Calculated properties

## Hf$_3$Ge$_3$N$_8$ (space group R$\bar{3}$m, No. 166), +3% biaxial (11$\bar{2}$0) strain at constant perpendicular cell length
r2SCAN meta-GGA results
remark: without LO-TO splitting
highest Γ-point phonon frequency: 808 cm⁻¹

## silicon(IV) oxide (space group C222$_1$, No. 20)
HSE06 hybrid DFT results
calculated bandgap energy: 7.52 eV
experiment: SiO2 (phase not stated): band gap 9.0 eV (300 K)

## rutile vanadium(IV) oxide, uniaxial strain ∥ [110]: -1%
DFT (PBEsol) results
net spin moment: 0.33 Bohr magnetons per atom

## K$_2$HgSnSe$_4$ (space group I$\bar{4}$2m, No. 121)
PET-MAD-S 1.6 (machine-learned potential) results
cell volume per atom: 29.0 A^3/atom
experiment: volume 28.27 Å³/atom (diffraction)

## ZrRhAl$_2$ (space group P4/mmm, No. 123)
SCAN results
cell volume per atom: 16.3 A^3/atom

## HfZr$_2$NbN$_4$ (space group I4/mmm, No. 139)
PBEsol+DMFT results
largest screened d-shell local moment in the paramagnetic phase: 0.146 μB
maximum short-time (τ = 0) d-shell moment: 1.618 μB
quasiparticle mass renormalization: 1.062

## SrPt$_3$Ga$_2$ (space group P6/mmm, No. 191)
r2SCAN meta-GGA results
electronic density of states near the Fermi level (within about 0.2 eV): 0.244 states/eV per atom
Drude ħω_p (rms average over x, y and z): 5.765 eV
ab-plane unscreened plasma frequency: 3.240 eV
Drude ħω_p (c-axis component): 8.872 eV
direction-averaged ρλ: 15.77 10⁻¹⁶ Ω m²
(ρλ)_ab: 37.94 10⁻¹⁶ Ω m²

## Ge$_3$Si$_6$C (space group Cm, No. 8), uniaxially strained by +3% along [001], zero transverse strain
HISS results
calculated min. direct gap: 1.267 eV
strain-induced change in total energy: 12.27 meV per atom
axial stress under uniaxial loading (tensile positive): 6.934 GPa